Calculated properties

h-ScN | PBE (remark: without LO-TO splitting) | top optical phonon: 496 cm-1; vs lab value: ScN (Fm-3m): highest zone-centre phonon = 340.7 cm⁻¹ (film, spectroscopic ellipsometry)
hexagonal Zr3Al3C5 in P63/mmc, hexagonal | PBEsol | density: 5.211 g/cm³ | mean distance to the nearest neighbour: 2.137 Å | lattice constant a: 3.334 Å | lattice constant c: 27.46 Å | mean distance from the Zr site to its 6 nearest neighbours: 2.374 Å; vs lab value: density = 5.02 g/cm³ (ceramic), a = 3.347, c = 27.642 Å (powder, X-ray diffraction)
triclinic Hf2ZrSi3N8 in P1, triclinic | r2SCAN+D3(BJ)-ATM (remark: doubtful: it includes the strain energy of another functional's geometry) | energy of formation: -1.35 eV/atom
monoclinic CuCrO2 in C2/m, monoclinic, -0.5% biaxial strain in the (001) plane | PW91 | calculated band gap: 1.37 eV; vs lab value: unstrained CuCrO2 (R-3m): band gap = 3.2 eV
orthorhombic GaAlAsSb in Pmm2, orthorhombic, +2% uniaxial strain along [100] | mBJ | calculated band gap: 0.84 eV
tetragonal AlSc2InN4 in I4/mmm, tetragonal | MACE-MPA-0 (machine-learned potential) | elastic constant C44: 145.0 GPa
rhombohedral CsRbPtCl3Br3 in R3m, rhombohedral | PBE | shear modulus (Hill average): 4.89 GPa | Young's modulus (Hill average): 12.41 GPa | elastic constant C11: 15.94 GPa | elastic constant C12: 5.70 GPa | elastic constant C13: 5.30 GPa
tetragonal VGeSi in I4mm, tetragonal | PBEsol | energy of formation: -0.35 eV/atom
Nb4AlC3 MAX phase, -1.5% uniaxial strain along [1-100] | PBEsol | mean transverse strain: 0.388 %
tetragonal Pb2SnSe3 in I4/mmm, tetragonal, at 1 GPa | rSCAN | volume: 28.1 Å³/atom
trigonal Cd3S2Te in P3m1, trigonal, -3% biaxial strain in the (0001) plane | r2SCAN (remark: without LO-TO splitting) | top optical phonon: 300 cm-1
Hf2GeSiO8 in I-4 | SevenNet-l3i5 (machine-learned potential) | energy of formation: -2.85 eV/atom
24R-SiC in R3m, rhombohedral, +0.8% biaxial strain in the (10-10) plane | PBE | strain normal to the (10-10) plane: -0.252 %
hexagonal In2AlGaO6 in P-6m2, hexagonal | LDA (remark: doubtful: it includes the strain energy of another functional's geometry) | energy of formation: -2.45 eV/atom
tetragonal Pb3Sn2Se2Te3 in I4mm, tetragonal | PBE | lattice constant a: 4.506 Å | lattice constant c: 32.16 Å | density: 7.117 g/cm³ | mean distance to the nearest neighbour: 3.033 Å | shortest distance from Sn to its first shell of neighbours: 3.040 Å | longest distance from Sn to its first shell of neighbours: 3.374 Å
polar orthorhombic ZrO2 | HSE06@PBE | calculated band gap: 5.91 eV; vs lab value: ZrO2 (P21/c): band gap = 5.5 eV